DFT results

* HfZr2Cr (Pmmm), -3% biaxial strain in the (010) plane: MACE-MPA-0 (machine-learned potential) mean atomic volume 20.1 Å³ per atom
* TiMoCN (R3m), on the lattice of TiZrCN: DFT (r2SCAN) density of states within about 0.2 eV of the Fermi energy 0.440 states/eV per atom, mean carrier speed at the Fermi energy 4.508 10⁵ m/s
* NiCoFe3 (Fmm2): MEAM (force field) lowest zone-centre optic mode frequency (negative when imaginary) 67.30 cm-1
* CuPt-ordered Ga2PAs, -1.5% equibiaxial strain in (11-20): DFT-PBEsol ε_zz (z normal to the (11-20) plane) 0.884 %
* Mn4TaSc (P-6m2), +2.4% equibiaxial strain in (0001): DFT-PBE density of states within about 0.4 eV of the Fermi energy 1.319 states/eV per atom
* CdSnZnO3 (P4mm): DFT (LDA) mean atomic volume 14.6 Å³ per atom
* TaInS2Se2 (Pm): PET-MAD-S 1.6+D3(BJ) (machine-learned potential) formation energy per atom -0.84 eV per atom
* HgSiO3 (R32): DFT (r2SCAN) average electron effective mass 0.20 m_0
* AlCu2Ni (P2/m), +3.6% biaxial strain parallel to (010), zero out-of-plane strain: DFT-PBEsol density of states within about 0.2 eV of the Fermi energy 0.463 states/eV per atom, mean carrier speed at the Fermi energy 5.215 10⁵ m/s, elastic strain energy 30.68 meV per atom, mean biaxial stress (tension positive) 11.02 GPa
* cubic CdRbCl3, with the lattice vectors of CsCdCl3: GW (G0W0@PBE) computed smallest direct gap 4.197 eV
* Sr3Hg2 (P4/mbm): DFT-PBE a 9.113 Å, c 4.492 Å, crystal density 5.912 g/cm³, mean nearest-neighbor separation 3.465 Å; vs experiment: a = 8.883, c = 4.553 Å (U3Si2 type)
* Cs3KBrICl2 (P4/mmm), shear strain of +1.5% between the [001] and [100] directions: DFT (LDA) computed electronic band gap 3.91 eV
* SnZnN2 (P-6m2), uniaxial strain ε = -1% along [1-100]: DFT-PBEsol (remark: doubtful) density of states within about 0.2 eV of the Fermi energy 0.107 states/eV per atom
* CoNbSi (P-62m): DFT (r2SCAN) density of states within about 0.2 eV of the Fermi energy 0.753 states/eV per atom
* LaH2Cl (P6/mmm): DFT-PBEsol elastic constant C11 100.4 GPa, elastic constant C12 31.02 GPa, elastic constant C13 4.50 GPa, elastic constant C33 204.2 GPa, elastic constant C44 -3.22 GPa
* SnVRh2 (Fm-3m): DFT-PBEsol density of states within about 0.2 eV of the Fermi energy 1.490 states/eV per atom, mean carrier speed at the Fermi energy 1.765 10⁵ m/s, spin polarization near the Fermi level 53.37 %, largest on-site spin moment 1.522 μ_B
* cubic SrF2 (Fm-3m), +2.4% biaxial strain in the (110) plane, other dimensions held: AM05 elastic strain energy 8.425 meV per atom, mean biaxial stress (tension positive) 3.307 GPa
* RuIrO4 (Cmmm), -0.75% biaxial strain in the (100) plane: DFT (r2SCAN) density of states within about 0.2 eV of the Fermi energy 0.430 states/eV per atom, elastic strain energy 2.784 meV per atom, mean biaxial stress (tension positive) -5.421 GPa
* Al5CuNiPt2 (P3m1), under an applied pressure of 3 GPa: DFT-PBE density of states within about 0.2 eV of the Fermi energy 0.513 states/eV per atom
* rock-salt InN (Fm-3m): DFT-PBEsol Voigt–Reuss–Hill shear modulus 105.8 GPa, Hill-averaged Young's modulus 265.8 GPa, elastic constant C11 291.9 GPa, elastic constant C12 126.6 GPa, elastic constant C44 124.8 GPa, Poisson's ratio (Voigt–Reuss–Hill average) 0.256
* L12 Ni3Ge (Pm-3m), under an applied pressure of 8 GPa: PET-OMAD-S (machine-learned potential) lowest zone-centre optic mode frequency (negative when imaginary) 185.7 cm-1
* La2CoAlO6 (P4/mmm): DFT-PBE (remark: doubtful) total magnetic moment per atom 0.11 Bohr magnetons per atom
* kesterite-type SnNiCu2Se4, +1.5% equibiaxial strain in (110): DFT-PBEsol c 11.36 Å, crystal density 5.932 g/cm³, mean nearest-neighbor separation 2.359 Å, minimum first-shell distance around Sn 2.613 Å, maximum distance from Sn to its first-shell neighbors 2.636 Å, ε_zz (z normal to the (110) plane) -1.824 %; vs experiment: unstrained SnNiCu2Se4 (I-4): a = 5.665, c = 11.34 Å (powder X-ray diffraction)
* MgAgN (Pnma), +1.6% uniaxial strain along [100], other dimensions held: DFT-PBEsol density of states within about 0.4 eV of the Fermi energy 0.171 states/eV per atom, elastic strain energy 1.418 meV per atom, uniaxial tensile stress (negative in compression) 2.319 GPa